Simulation summary

| Formula | Symmetry | Case | Functional | Remark | Highest Γ-point phonon frequency [cm⁻¹] | measured |
|---|---|---|---|---|---|---|
| tetragonal LuScZnIn | I4/mmm, #139 | (110) in-plane biaxial strain of +1.5% | PBEsol | without LO-TO splitting | 207 | - |
| triclinic Zn$_2$Hg$_4$Se$_3$S$_3$ | P1, #1 | fixed Cd$_2$Hg$_4$Se$_3$S$_3$ cell | r²SCAN | without LO-TO splitting | 258 | - |
| CuAlTe2 | I-42d | +1.5% biaxial strain in the (100) plane | MACE-MPA-0+D3(BJ) (machine-learned potential) | without LO-TO splitting | 307 | - |
| monoclinic ordered Sn$_{0.25}$Si$_{0.25}$Ge$_{0.5}$ | C2/m, #12 | - | PBEsol | without LO-TO splitting | 377 | - |
| WMoC | P-3m1 | - | PET-MAD-S 1.6 (machine-learned potential) | without LO-TO splitting | 611 | - |
| orthorhombic Be$_2$C$_3$ | Pnnm, #58 | +3.6% uniaxial deformation along [010] | PBEsol | without LO-TO splitting | 1842 | - |
| cubic MgO | Fm$\bar{3}$m, #225 | +1.5% shear, axes [001] and [110] | r²SCAN | without LO-TO splitting | 399 | unstrained MgO (rocksalt, Fm-3m): highest zone-centre phonon 396.5 cm⁻¹ (single crystal, 295 K, infrared reflectance) |
| monoclinic CsRbK$_2$I$_4$ | P2/m, #10 | - | HISS | without LO-TO splitting | 109 | - |
| trigonal Ti$_3$C$_2$N | P$\bar{3}$m1, #164 | fixed Zr$_3$C$_2$N cell | r²SCAN | without LO-TO splitting | 511 | - |
| tetragonal YTiC | P4/nmm, #129 | - | MACE-MPA-0 (machine-learned potential) | without LO-TO splitting | 578 | - |
| tetragonal Cs$_2$CaMgSb$_2$ | P$\bar{4}$m2, #115 | - | r²SCAN | without LO-TO splitting | 216 | - |
| Ba2Sr2P2O | I4/mmm | - | HSE06 | without LO-TO splitting | 337 | - |
| rhombohedral Pb$_3$Hg$_2$SSe$_4$ | R3m, #160 | - | r²SCAN | without LO-TO splitting | 217 | - |
| Fr2CsAuF6 | Fm-3m | - | r²SCAN | without LO-TO splitting | 459 | - |
| tetragonal B$_2$AsN | P$\bar{4}$m2, #115 | - | SG4 | without LO-TO splitting | 833 | - |
| tetragonal BaWO$_4$ | - | - | r²SCAN | without LO-TO splitting | 938 | highest zone-centre phonon 924 cm⁻¹ (scheelite, tetragonal, powder, Raman) |
| tetragonal K$_2$TeBr$_4$I$_2$ | I4/m, #87 | - | SOGGA11 | without LO-TO splitting | 188 | - |
| tetragonal K$_2$ScCl$_5$ | P4/mmm, #123 | - | PET-OMat-S (machine-learned potential) | without LO-TO splitting | 314 | - |
| orthorhombic GeSiC | Imm2, #44 | - | GFN1-xTB (tight binding) | without LO-TO splitting | 565 | - |
| Al4TeSeS2 | R3m | at 4 GPa | rVV10 | without LO-TO splitting | 473 | - |
| trigonal HfPd$_2$P$_2$ | P$\bar{3}$m1, #164 | - | PBEsol | without LO-TO splitting | 332 | - |
| rhombohedral Sc$_2$In$_2$GaN$_5$ | R$\bar{3}$m, #166 | - | r²SCAN | without LO-TO splitting | 646 | - |
| Sr2CuO4 | I4/mmm | at 16 GPa | r²SCAN | without LO-TO splitting | 695 | - |
| orthorhombic MnPtNi$_4$ | Cmmm, #65 | -1.5% uniaxial deformation along [100] | SevenNet-l3i5 (machine-learned potential) | without LO-TO splitting | 245 | - |
| orthorhombic Cr$_4$N | Cmmm, #65 | - | MACE-MPA-0 (machine-learned potential) | without LO-TO splitting | 617 | - |
| ScSi | Pnma | - | PBEsol | without LO-TO splitting | 403 | - |
| rhombohedral ordered Sn$_{0.1}$Ge$_{0.2}$Si$_{0.7}$ | R3m, #160 | - | PBEsol | without LO-TO splitting | 484 | - |
| Cu2In | C2/c | +2.4% biaxial strain in the (010) plane | CHGNet 0.3.0 (machine-learned potential) | without LO-TO splitting | 156 | - |
| hexagonal Ca$_2$SrCl$_6$ | P$\bar{6}$2m, #189 | fixed Ca$_2$SrBr$_6$ cell | PBEsol | without LO-TO splitting | 187 | - |
| trigonal Zn$_2$SiO$_4$ | P$\bar{3}$m1, #164 | - | PET-OMAD-S (machine-learned potential) | without LO-TO splitting | 913 | - |
| rhombohedral NaAgYInI$_6$ | R3, #146 | (0001) in-plane biaxial strain of -2% | PBEsol | without LO-TO splitting | 164 | - |
| orthorhombic CuZnSb | Cmcm, #63 | - | r2SCAN+rVV10 | without LO-TO splitting | 240 | - |